Computed values

crystal; symmetry; system; method; result; experiment
AgGaO2; Pna21; +0.5% biaxial strain in the (100) plane; DFT-r2SCAN; "longest Ga–X distance (X = first-shell neighbor) 1.854 angstrom; ε_⊥ (normal to the (100) plane) -0.828 %"; -
PbHfO3; Ima2; +3% shear strain between [001] and [010]; DFT-HSE06; "computed lowest direct band-gap energy E_dir 3.528 eV; hole conductivity effective mass (directional harmonic mean) 1.300 mₑ; strain energy 2.041 meV atom⁻¹; tangential stress 1.424 GPa"; unstrained PbHfO3 (perovskite, Pbam): band gap 3.4 eV (optical measurement)